| Crystal | Symmetry | Case | Method | Remark | Result | measured |
|---|---|---|---|---|---|---|
| ordered Zr$_{0.5}$Ti$_{0.5}$O$_{2}$ | I$\bar{4}$m2 | (001)-plane biaxial strain: +4.5% | rigid-ion Morse (force field) | - | strain energy E$_{s}$ 59.98 meV per atom; average in-plane normal stress (+ tensile, − compressive) 15.42 GPa | - |
| W$_{2}$TeMoO$_{12}$ | Pmmm | at p = 3 GPa | SevenNet-0 (machine-learned potential) | - | mean atomic volume 14 Å³ per atom | - |
| KBiGe$_{2}$P$_{4}$ | I$\bar{4}$ | - | HSE06@PBE | - | theoretical energy band gap 0.6 eV | - |
| CoMn | P$\bar{3}$m1 | - | PW91 | doubtful | N(E) within ~0.4 eV of E$_{F}$ 1.478 states/eV per atom; spin polarisation of the electronic states near the Fermi level 2.15 %; largest on-site spin moment 0.622 μ_B | - |
| MoWO5 | Amm2 | - | DFT-PBE | - | N(E) within ~0.2 eV of E$_{F}$ 0.314 states/eV per atom | - |
| TlAlPAs | Pmm2 | - | PET-OMat-S (machine-learned potential) | - | lowest Γ-point phonon frequency excluding acoustic modes (imaginary reported as negative) 58.57 cm^-1 | - |
| GaBi | Pm-3m | - | DFT-PBE | doubtful: it includes the strain energy of another functional's geometry | ΔE$_{f}$ 0.1 eV/atom | - |
| TiSn$_{3}$S$_{4}$Te$_{4}$ | C2/m | - | MACE-MPA-0 (machine-learned potential) | - | bulk modulus K 26 GPa | - |
| ordered In$_{0.75}$Ga$_{0.25}$N | P3m1 | same cell size and shape as In$_{3}$ScN$_{4}$ | DFT-HSE06 | - | theoretical energy band gap 0.7 eV | - |
| ordered LuIn$_{0.5}$Ga$_{0.5}$O$_{3}$ | P$\bar{3}$m1 | - | SevenNet-l3i5 (machine-learned potential) | without LO-TO splitting | highest Γ-point phonon frequency 615 cm^-1 | - |
| alpha-AlH$_{3}$ | - | (10$\bar{1}$0)-plane biaxial strain: -0.75% | revPBE | - | mean atomic volume 9 Å³ per atom | unstrained AlH3 (Pnnm): volume = 9.52 Å³/atom (293 K, diffraction) |
| zinc-blende HgSe | F-43m | +3% biaxial strain in the (001) plane | DFT-PBEsol | - | mean atomic volume 29 Å³ per atom | unstrained HgSe (F-43m): volume = 28.15 Å³/atom (diffraction) |
| Hf$_{6}$BSnSi | P$\bar{6}$ | same cell size and shape as Ti$_{6}$BSnSi | BLYP | - | N(E) within ~0.2 eV of E$_{F}$ 0.585 states/eV per atom | - |
| 2H-WS2 | P63/mmc | - | DFT (LDA) | - | theoretical smallest direct gap 1.804 eV | smallest direct gap = 1.98 eV (300 K, A exciton transition energy, exciton binding not added) |
| luzonite-type In3GaAs4 | P-43m | - | PET-OMAD-S (machine-learned potential) | without LO-TO splitting | highest Γ-point phonon frequency 225 cm^-1 | - |
| Ta$_{6}$CAsN$_{4}$ | Pm | - | DFT-PBE | - | distance from tantalum to the closest atom in its first coordination shell 2.017 angstrom; largest Ta–ligand distance in the first coordination shell 2.491 angstrom | - |
| ordered NbReS$_{1.5}$Se$_{2.5}$ | P3m1 | - | DFT-PBEsol | - | N(E) within ~0.4 eV of E$_{F}$ 0.766 states/eV per atom | - |
| ordered Hf$_{0.5}$Zr$_{0.5}$SiO$_{4}$ | I$\bar{4}$ | - | HSE06@PBE | - | theoretical energy band gap 6.5 eV | - |
| 2H-Si | - | - | PW91 | - | lowest Γ-point phonon frequency excluding acoustic modes (imaginary reported as negative) 103.9 cm^-1 | - |
| ordered Mg$_{0.4}$Zn$_{0.6}$O | C2/m | strained +4.5% in shear between [010] and [100] | DFT-PBE | - | theoretical energy band gap 1.6 eV | Mg0.4Zn0.6O (alloy, wurtzite, P63mc): optical gap = 4.35 eV (film, 298 K, direct-gap plot, excitonic edge, barrier layer, optical transmittance) |
| ordered Hf$_{0.25}$Zr$_{0.75}$Se$_{2}$ | I$\bar{4}$2m | - | DFT-PBEsol | - | m$_{e}$* 0.20 m0 | - |
| TiBr$_{4}$ | C2/c | (001)-plane biaxial strain: -1.2% | r²SCAN+D3(BJ) | - | largest Ti–ligand distance in the first coordination shell 2.718 angstrom; strain along the (001) plane normal 0.468 % | - |
| LiAu$_{2}$Sb$_{2}$ | I4/mmm | at p = 1 GPa | DFT-PBE | - | density ρ 8.518 g cm⁻³; average nearest-neighbour interatomic distance 2.936 angstrom; distance from gold to the closest atom in its first coordination shell 2.791 angstrom; largest Au–ligand distance in the first coordination shell 2.791 angstrom; relative change in volume ΔV/V$_{0}$ -2.362 % | - |
| fluorite MgF$_{2}$ | - | under uniaxial strain of -3% in the [110] direction | PET-OMAD-S (machine-learned potential) | - | mean atomic volume 10 Å³ per atom | unstrained MgF2 (P42/mnm): volume = 10.87 Å³/atom (diffraction) |